According to DFT (PBEsol), a (10-10) film of LaRhGa (about 12 Å thick (on the ordered crystal's own axes)) has a density of electronic states g(E) within roughly 0.2 eV on either side of the Fermi level of 0.773 states/eV per atom.
At the TASK level, Cl substituting for O (next to 1 W) in Ba2WMoO8 [I-4] (1 in 16) shows a total spin moment per cell of 1 μ_B and a maximum spin magnetic moment on a single atom of 0.738 μ_B.
At the DFT (r2SCAN) level, a neutral vacancy on the tellurium sublattice (VTe) (3-fold site) in tetragonal Ti4SnTe8 [I-4m2] (26-atom cell, from the pure elements) shows a ΔEf of 2.99 eV.
According to DFT (PBEsol), Pd5Ni [R32] has a density of electronic states g(E) within roughly 0.2 eV on either side of the Fermi level of 1.854 states/eV per atom, a spin polarization near EF of -59.61 %, a G_VRH of 55.60 GPa, an E_Hill of 152.8 GPa, a single-crystal elastic constant C11 of 295.8 GPa and a single-crystal elastic constant C12 of 166.9 GPa.
At the DFT (PBEsol) level, tetragonal Ca5Ga [P4/mmm] shows a density of electronic states g(E) within roughly 0.2 eV on either side of the Fermi level of 0.962 states/eV per atom, a G_VRH of 13.68 GPa, an E_Hill of 34.19 GPa, a single-crystal elastic constant C11 of 45.51 GPa, a single-crystal elastic constant C12 of 6.40 GPa and a single-crystal elastic constant C13 of 18.18 GPa.
According to r²SCAN+D3(BJ), lutetium substituting for yttrium (LuY) in tetragonal MgY2Cu2 [P4/mbm] (25% Lu) has a density of electronic states g(E) within roughly 0.4 eV on either side of the Fermi level of 0.793 states/eV per atom.
At the DFT (r2SCAN) level, a neutral zirconium antisite on the nickel site (ZrNi) (site 2 of 4) in trigonal ZrNi8Zn3 [P3m1] (36-atom cell) shows a density of electronic states g(E) within roughly 0.4 eV on either side of the Fermi level of 0.830 states/eV per atom.
According to GW (G0W0 from r²SCAN), N substituting for O (site 1 of 3) in PbSnO3 [C2/c] (1 in 24) (remark: doubtful) has a calculated largest energy gap near the Fermi level of 1.377 eV. As measured, undoped PbSnO3 (Fd-3m) has a band gap of 2.8 eV (powder, UV-vis diffuse reflectance).
At the r²SCAN+rVV10 level, trigonal Sc3RhIn3Sn2 [P31m] shows a density of electronic states g(E) within roughly 0.4 eV on either side of the Fermi level of 0.426 states/eV per atom.
According to PET-OMAD-S (machine-learned potential), Ta2PdAl3 [P63/mmc] has a G_VRH of 98.97 GPa, an E_Hill of 247.8 GPa, a single-crystal elastic constant C11 of 294.1 GPa, a single-crystal elastic constant C12 of 85.97 GPa, a single-crystal elastic constant C13 of 104.6 GPa and a single-crystal elastic constant C33 of 321.6 GPa.
According to DFT (r2SCAN), BaNb6AgO9 [Cm] (close pair) has a density of electronic states g(E) within roughly 0.4 eV on either side of the Fermi level of 0.226 states/eV per atom.
At the DFT (r2SCAN) level, silver substituting for tantalum (AgTa) (11-fold site) in orthorhombic Ta5Si3 [Fmmm] (1 in 20) shows a density of electronic states g(E) within roughly 0.4 eV on either side of the Fermi level of 0.319 states/eV per atom.
According to MS-PBEl, monoclinic Sr5MgSn2O [Cm] (remark: doubtful: it includes the strain energy of another functional's geometry) has an E_form of -0.89 eV atom⁻¹.
According to DFT (PBEsol), a neutral Pd vacancy (9-fold site) in Pd3Se [P1] (32-atom cell) has a density of electronic states g(E) within roughly 0.4 eV on either side of the Fermi level of 0.504 states/eV per atom.
According to HISS+SOC, the (100) tetragonal Y2Sb surface [I4/mmm] (6.6 Å film) has a density of electronic states g(E) within roughly 0.2 eV on either side of the Fermi level of 0.845 states/eV per atom.
At the DFT-LDA level, orthorhombic Ti2V2ZnAlC2 [Imm2] shows a density of electronic states g(E) within roughly 0.4 eV on either side of the Fermi level of 0.533 states/eV per atom.
At the DFT (PBEsol) level, gold substituting for magnesium (Au_Mg) in spinel Mg2VO4 (1 in 8) shows a lattice parameter a of 8.436 angstrom, an average of the 6 shortest interatomic distances from the doping site of 2.367 angstrom and a volumetric strain based on volume per atom of 3.807 %.
According to DFT (r2SCAN), thallium substituting for cadmium (TlCd) (next to 4 Se) in monoclinic Cd2Zn2Se3Te [Pm] (25% Tl) has a lattice parameter a of 7.132 angstrom, a cell parameter along the b axis of 4.270 angstrom, a c-axis length of 7.347 angstrom, an average of the 4 shortest interatomic distances from the doping site of 2.826 angstrom and a volumetric strain based on volume per atom of 2.935 %.
According to hybrid DFT (HSE06), triclinic Mg2Cd4Hg2AsTe7 [P1] (close pair) has a calculated largest energy gap near the Fermi level of 1.340 eV and a calculated energy gap between occupied and unoccupied states of 0.000 eV.
At the r²SCAN+D3(BJ) level, the (010) monoclinic AgCuGeSe3 surface [Cc] (6.0 Å film) (remark: doubtful: it includes the strain energy of another functional's geometry) shows a surface energy per unit area of 0.49 J/m2.
According to PET-OMAD-S (machine-learned potential), Pb3SeTe2 [Pmmn] has an E_form of -0.42 eV atom⁻¹.
At the DFT (r2SCAN) level, a neutral vacancy on the iridium sublattice (VIr) in tetragonal CaRuIrSi2 [I-4m2] (25-atom cell) shows an average outward relaxation of the first-neighbor shell around the defect of -0.022 angstrom and a maximum atomic displacement in the host lattice of 0.050 angstrom.
According to hybrid DFT (HSE06), a neutral vacancy on the nitrogen sublattice (VN) in hexagonal Zr4GaSnN2 [P-6m2] (32-atom cell, from the pure elements) (remark: doubtful: it includes the strain energy of another functional's geometry) has a ΔEf of 4.26 eV.
At the DFT (r2SCAN) level, sodium substituting for strontium (NaSr) in hexagonal SrPtCu4 [P-6m2] (1 in 6) shows a ΔE_sub of 1.17 eV.
According to EAM (force field), tetragonal FePdNi [I4mm] has a min. optical phonon freq. at Γ (imag. as negative) of 139.2 cm^-1.
According to DFT (r2SCAN), a neutral tellurium antisite on the cadmium site (TeCd) (next to 4 Se) in trigonal CdHgSeTe [P3m1] (32-atom cell) (remark: doubtful) has a total spin moment per cell of 0.112 μ_B and a maximum spin magnetic moment on a single atom of 0.036 μ_B.
At the optPBE-vdW level, antimony substituting for tellurium (SbTe) (site 1 of 2) in rhombohedral In4Te2SeS [R3m] (1 in 8) shows a calculated energy gap between occupied and unoccupied states of 0.000 eV.
According to r²SCAN+SOC, gallium substituting for titanium (GaTi) in A15 Ti3Ir (1 in 24) has a density of electronic states g(E) within roughly 0.4 eV on either side of the Fermi level of 1.148 states/eV per atom.
At the hybrid DFT (HSE06) level, tetragonal ZrPt8 [I4/mmm] shows a calculated band gap of 0.00 eV.
According to SevenNet-0 (machine-learned potential), monoclinic Cd2HfSnO6 [P21/c] has a V/N of 12.7 Å3/atom.
According to SCAN, tetragonal Hf5NbB4 [P4/m] (remark: doubtful: it includes the strain energy of another functional's geometry) has an E_form of -0.51 eV atom⁻¹.
At the hybrid DFT (HSE06) level, the (100) monoclinic Y2Pt6Si surface [C2/m] (9.3 Å film) shows a calculated band gap of 0.00 eV.